DFT results

Experiment gives unstrained Cu (Fm-3m) a volume of 11.81 Å³/atom (diffraction). According to r²SCAN+D3(BJ), fcc Cu (-1% [110] uniaxial strain) has an average volume per atom of 11.1 Å³/atom.
At the LDA level, MgLaCuP₂ [P3m1] shows an average volume per atom of 19.5 Å³/atom.
According to HSE06, Sc₃ZnAlIn [I4/mmm] has an average volume per atom of 20.1 Å³/atom.
According to HSE03, MgTi₅ [P6̄m2] (at p = 10 GPa) has an average volume per atom of 16.5 Å³/atom.
At the r²SCAN+D3(BJ)+SOC level, Nb₂CdCl₆ [C2/m] shows an average volume per atom of 21.6 Å³/atom.
At the PBEsol level, Ga₃Al₂BAs₆ [P3m1] ((0001)-plane biaxial strain: -0.8%) shows an average volume per atom of 21.0 Å³/atom.
According to rSCAN, B4N2PAs [P3m1] has an average volume per atom of 9.2 Å³/atom.
At the BEEF-vdW level, V5Co [P2/m] shows an average volume per atom of 12.8 Å³/atom.
At the r²SCAN level, ordered ZnS₀.₂Se₀.₈ [I4̄m2] shows an average volume per atom of 22.1 Å³/atom.
According to r²SCAN0+SOC, ordered SnS₀.₂₅Te₀.₇₅ [R3̄m] (+1% [112̄0] uniaxial strain) has an average volume per atom of 30.2 Å³/atom.
At the r²SCAN+SOC level, Ta₂PtAl₃ [P3m1] shows an average volume per atom of 16.4 Å³/atom.
According to r²SCAN, Ba₂CdWO₆ [I4/m] (at p = 4 GPa) has an average volume per atom of 14.2 Å³/atom.
According to LDA, Ni₂Se [Cmcm] has an average volume per atom of 14.3 Å³/atom.
According to vdW-DF3-opt1, NbPtGa [F4̄3m] has an average volume per atom of 18.1 Å³/atom.
At the PET-OMat-S (machine-learned potential) level, Ta₃NbW₂C₃ [P3m1] shows an average volume per atom of 13.5 Å³/atom.
At the MS1 level, PbS₂ [Pnnm] shows an average volume per atom of 28.6 Å³/atom.